First-principles data

* ScZr5N6 (C2/m): PBEsol mean atomic volume 11.7 A^3/atom
* ScSeS (P-1): r²SCAN+rVV10 theoretical energy gap 1.18 eV
* B4CaS7 (Pmn2_1, orthorhombic), (110) surface plane: r2SCAN surface energy per unit area 0.45 J m⁻²
* HfSe2S (P21/m): HSE06 with spin-orbit coupling where it matters, averaged at 300 K, over all directions average effective mass of holes with the HSE06 hybrid functional 1.71 mₑ
* Se4TaTl3 (I-43m, cubic): r2SCAN magnetic moment per atom 0.00 μ_B/atom
* Li5Nb6O18 (P1, triclinic): HSE06 theoretical energy gap 4.40 eV
* AlGeMn (Imm2, orthorhombic): r2SCAN mean atomic volume 14.2 A^3/atom; vs experiment: AlGeMn (P4/nmm): volume = 15.15 Å³/atom (diffraction)
* Ba3Pb2MgO8 (Pm), (211) surface: r2SCAN (remark: may be polar) surface energy per unit area 0.61 J m⁻²
* Hf2N2Sc (Immm, orthorhombic): r2SCAN density ρ 10.17 g/cm^3, energy relative to competing phases 128 meV atom⁻¹, energy of cohesion 6.86 eV atom⁻¹, density of states at the Fermi level 0.46 per eV per atom
* Cd5Sr6 (I4/mmm, tetragonal), (001) surface plane: r2SCAN (remark: on (001), next to Sr) r2SCAN activation energy for NH3 dissociation from the gas phase 0.38 eV, kinetic barrier to dissociation of surface-bound NH3 with the r2SCAN meta-GGA 1.00 eV, ETS(NH3 dissociation, r²SCAN) 0.377 eV
* C2V5 (C2/c, monoclinic), O(i): r2SCAN binding energy of an extra oxygen atom to the host lattice 3.84 eV, relaxation volume of one O interstitial 4.1 Å^3, ΔM_tot of the cell on adding one O atom 0.00 μB
* Sr3Ga3TaSi2O14 (P321): r2SCAN mean atomic volume 13.2 A^3/atom; vs experiment: volume = 13.15 Å³/atom (diffraction)
* As3CsZn4 (P4/mmm, tetragonal), (001) surface plane: r2SCAN surface energy per unit area 0.27 J m⁻²
* Bi2Mg2Te5 (P-3m1, trigonal), against: Si: G₀W₀@r²SCAN bandgap calculated with G0W0 1.05 eV
* MgO8V4 (P-1, triclinic): r²SCAN+U shear modulus 61 GPa, modulus of elasticity 154 GPa
* Al2CV3 (P4_132, cubic), (110) surface plane: r2SCAN work function Φ 4.34 eV
* Cs2F8Mn (Pnma, orthorhombic): r²SCAN+rVV10 shear modulus 8 GPa, modulus of elasticity 21 GPa
* beta1-NiZn, (201) surface plane, nonmagnetic calculation: r2SCAN surface energy per unit area 1.92 J m⁻²
* Sr2Al2O5 (Ima2), Be on Al's site: the study of a defect (r²SCAN, against HSE06's band edges) ΔEf of the defect at midgap under optimal growth conditions for its formation -0.22 eV
* CuNi36O40Zn3 (P-1, triclinic): harmonic phonons (r²SCAN, with PBEsol+U's Born charges) softest optical mode frequency at the Γ point (r2SCAN, negative for an unstable mode) 84 1/cm, highest zone-centre mode frequency from r²SCAN, neglecting LO–TO splitting 531 1/cm, r2SCAN frequency of the softest cell-doubling mode (imaginary shown as negative) 37 1/cm, largest imaginary phonon frequency (r2SCAN, given as negative, 0 if none) 0 1/cm, upper limit of the r2SCAN phonon spectrum 570 1/cm, phonon DOS centroid (r2SCAN) 311 1/cm
* CeO6Ti2 (C2/c, monoclinic), neutral V(Ti): r2SCAN change in total supercell magnetisation on introducing a vacancy 0.00 μB
* As2MgO8Zn2 (P2_1/c, monoclinic): r2SCAN magnetic moment per atom 0.00 μ_B/atom
* Cu2HgSiS4 (Pmn21): HSE06 theoretical energy gap 1.69 eV
* Gd2O5Zr (Pnma, orthorhombic): r2SCAN (remark: the magnetic order is undecided) max. atomic moment 6.88 μB, magnetisation μ0M 0.00 T, ferromagnetic stabilization energy relative to the lowest competing magnetic order -2 meV per magnetic atom